## Cu2InAlO4 in C2/m, no. 12
HSE06 hybrid DFT results
theoretical lowest direct bandgap: 2.702 eV

## CeO2 in P42/mnm, no. 136
DFT (PBEsol) results
theoretical lowest direct bandgap: 2.196 eV
lab value: CeO2 (cubic fluorite, Fm-3m): smallest direct gap = 3.27 eV (powder, UV-vis absorption)

## Cd4Zn2SSe5 in P3m1, -1.5% biaxial strain in the (0001) plane
HSE06@PBE results
theoretical lowest direct bandgap: 1.454 eV

## InGa3N2AsP in Cm
r2SCAN meta-GGA results
remark: doubtful: the gap is so narrow that the bands may be crossed or inverted
theoretical lowest direct bandgap: 0.092 eV

## Mg3S2Te in P3m1, no. 156
HSE06 hybrid DFT results
theoretical lowest direct bandgap: 2.114 eV

## GaP in R-3m, no. 166, under biaxial strain of +1.5% in the (0001) plane
DFT-LDA results
theoretical lowest direct bandgap: 0.922 eV
lab value: unstrained GaP (F-43m): smallest direct gap = 2.78 eV (298 K, at zone centre)

## SiO2 in Pna21, +1.2% uniaxial strain along [010]
HSE06@PBE results
theoretical lowest direct bandgap: 7.502 eV
lab value: unstrained SiO2 (P42/mnm): optical gap = 8.75 eV (single crystal, 290 K, optical absorption threshold)

## B3N2P in P63/mmc
r2SCAN meta-GGA results
remark: doubtful: the gap is so narrow that the bands may be crossed or inverted
theoretical lowest direct bandgap: 0.032 eV

## Sc2GaAl3N6 in Cm, no. 8
DFT (PBEsol) results
theoretical lowest direct bandgap: 1.609 eV

## antifluorite Rb2S
B3PW91 results
theoretical lowest direct bandgap: 3.938 eV

## Zn3S2Se in Cm, -0.8% uniaxial strain along [100]
HSE06@PBE results
theoretical lowest direct bandgap: 2.830 eV

## MgZnO2 in R-3m, no. 166, (0001)-plane biaxial strain: +1.5%, cell clamped out of plane
WC results
theoretical lowest direct bandgap: 2.501 eV
lab value: MgZnO2 (alloy, P63mc): band gap = 4.5 eV (film)

## TiNF in F-43m, no. 216, with the lattice vectors of ZrNF
GW (G₀W₀@PBE) results
theoretical lowest direct bandgap: 2.821 eV

## Sr3Ti2SnO9 in P4/mmm
r2SCAN meta-GGA results
theoretical lowest direct bandgap: 2.655 eV

## CaCo2O4 in Pnma, no. 62
HSE06 hybrid DFT results
theoretical lowest direct bandgap: 3.490 eV

## Sc4InN5 in C2/m, no. 12, under biaxial strain of -1% in the (001) plane
r2SCAN meta-GGA results
theoretical lowest direct bandgap: 1.701 eV

## Mg2STe in P3m1, no. 156, under biaxial strain of +1.2% in the (11-20) plane
PBEsol0 results
theoretical lowest direct bandgap: 2.769 eV

## Pb2ZrTiO6 in P4mm, no. 99, uniaxial strain ε = +1.5% along [100]
GW (G₀W₀@PBEsol) results
theoretical lowest direct bandgap: 3.245 eV

## Pb4SnS2Te3 in C2/m, no. 12, under biaxial strain of +0.5% in the (001) plane
DFT-LDA results
remark: doubtful: the gap is so narrow that the bands may be crossed or inverted
theoretical lowest direct bandgap: 0.095 eV

## AlB2N3 in Amm2, no. 38, pressurized to 1 GPa
HSE06@PBE results
theoretical lowest direct bandgap: 4.577 eV

## RbScHf2O6 in Amm2, no. 38
DFT-LDA results
theoretical lowest direct bandgap: 3.592 eV

## K3B2Nb3O12 in P31m, +2.4% biaxial strain in the (0001) plane, other dimensions held
PBE0@PBE results
theoretical lowest direct bandgap: 4.794 eV

## pyrophanite (MnTiO3) in R-3, -1.5% biaxial strain in the (0001) plane
DFT (PBE) results
theoretical lowest direct bandgap: 1.203 eV

## SnGeS4, sheet
DFT (PBE) results
theoretical lowest direct bandgap: 1.176 eV